Calculated properties

At the HSE level, ScKGe2O6 (No. 15) shows a calculated Eg^dir of 5.70 eV, a calculated band gap including spin-orbit coupling of 5.62 eV, a calculated density of 4.08 g/cm3 and a ΔE vs. competing phases of -14 meV per atom.
At the HSE level, InGdO3 (No. 185) shows a calculated Eg^dir of 3.67 eV and a calculated band gap including spin-orbit coupling of 3.42 eV.
At the HSE level, AgI4 (P1) shows a calculated Eg^dir of 1.98 eV.
At the r²SCANh level, Ga4CdAs4S (No. 8) shows a calculated Eg^dir of 1.49 eV, a calculated band gap including spin-orbit coupling of 1.42 eV, a calculated density of 5.20 g/cm3 and a ΔE vs. competing phases of 25 meV per atom.
At the HSE level, AlAgP2Se6 (No. 5) shows a calculated Eg^dir of 2.29 eV.
At the HSE level, BeO (No. 225) shows a calculated Eg^dir of 10.64 eV. As measured, BeO (wurtzite, P63mc) has a band gap of 10.6 eV.
According to HSE, RbGd2CuSe4 (Cmcm) has a calculated Eg^dir of 1.90 eV.
According to r²SCAN0, YBa2F7 (No. 15) has a calculated Eg^dir of 10.56 eV, a calculated density of 5.52 g/cm3 and a ΔE vs. competing phases of 41 meV per atom.
At the HSEsol level, SnIn2Te (No. 122) shows a calculated Eg^dir of 0.36 eV, a calculated band gap including spin-orbit coupling of 0.15 eV, a calculated density of 5.62 g/cm3 and a ΔE vs. competing phases of 22 meV per atom.
According to HSE, orpiment (As2S3) (No. 14) has a calculated Eg^dir of 2.94 eV. Measurements on As2S3 (phase not stated) find a smallest direct gap of 2.9 eV (single crystal, 10 K, strong direct-transition edge, optical absorption).
At the HSE level, K3SmO3 (Imma) (remark: 4f levels left out) shows a calculated Eg^dir of 2.59 eV.
At the HSE level, MoSn2O6 (No. 136) shows a calculated Eg^dir of 1.91 eV, a calculated band gap including spin-orbit coupling of 1.91 eV and a calculated density of 6.71 g/cm3.
At the HSE level, La2N2S (No. 15) shows a calculated Eg^dir of 1.38 eV and a calculated band gap including spin-orbit coupling of 1.27 eV.
At the HSE level, LaMoO4 (P21/c) shows a calculated Eg^dir of 2.14 eV and a calculated band gap including spin-orbit coupling of 2.12 eV.
At the HSE level, GaTmO3 (No. 185) (remark: 4f levels left out) shows a calculated Eg^dir of 4.80 eV.
According to r²SCAN, GaTlTe2 (No. 140) has a calculated Eg^dir of 0.88 eV.
At the HSE level, Ba2GeTe4 (No. 40) shows a calculated Eg^dir of 1.61 eV, a calculated density of 5.09 g/cm3 and a ΔE vs. competing phases of 17 meV per atom.
At the HSE level, AuSbF6 (R-3) shows a calculated Eg^dir of 2.42 eV.
According to HSE, GaSe (No. 187) has a calculated Eg^dir of 1.84 eV. Experimentally, it has a smallest direct gap of 2.13 eV (10 K, quoted from Cingolani 1988).
According to HSE, Al2Ge2O7 (No. 14) has a calculated Eg^dir of 5.46 eV and a calculated band gap including spin-orbit coupling of 5.46 eV.
According to r²SCAN0, K3LuP2O8 (No. 147) has a calculated Eg^dir of 8.10 eV, a calculated density of 3.94 g/cm3 and a ΔE vs. competing phases of -39 meV per atom.
According to HSE06+D3, ZrSe2 (P-3m1) has a calculated Eg^dir of 1.56 eV, a calculated density of 5.81 g/cm3 and a ΔE vs. competing phases of -86 meV per atom. In experiments on ZrSe2 (P-3m1), the smallest direct gap is 1.61 eV and the density is 5.48 g/cm³ (hexagonal).
According to HSE, TaMgLaCaO6 (No. 4) has a calculated Eg^dir of 6.05 eV.
According to HSE, ZnSb2O6 (P42/mnm) has a calculated Eg^dir of 2.72 eV. Experimentally, ZnSb2O6 (P42/mnm) has a band gap of 3.35 eV (powder, UV-vis diffuse reflectance).